Calculated properties

As measured, InTe (Fm-3m) has a volume of 29.22 Å³/atom (diffraction).
Task: estimate the GGA-PBEsol result for InTe in I4/mcm.
Answer: volume 30.6 Å³ per atom

Task: estimate the vdW-DF-C09 result for BaO6PbSn2 in #38 ((001) biaxial strain, ε = +0.8%).
Answer: volume 14.4 Å³ per atom

Q: What does r²SCAN give for cubic Laves phase Al2La in #227 (at p = 6 GPa)?
A: The volume is 20.8 Å³ per atom.

Task: estimate the Stillinger-Weber (force field) result for CdSeTe3Zn3 in #156.
Answer: volume 28.1 Å³ per atom

Q: What does WC give for N2SSeSn in #119?
A: The volume is 16.1 Å³ per atom.

Task: estimate the MACE-MPA-0 (machine-learned potential) result for InN8Sc6Y in #25 ((001) biaxial strain, ε = +1.5%).
Answer: volume 12.4 Å³ per atom

Task: estimate the rSCAN result for Ca in #225 (at p = 8 GPa).
Answer: volume 31.9 Å³ per atom

When Fe (Im-3m) is measured, the volume is 11.64 Å³/atom (10 K, diffraction).
Task: estimate the r²SCAN result for α-Fe.
Answer: volume 11.7 Å³ per atom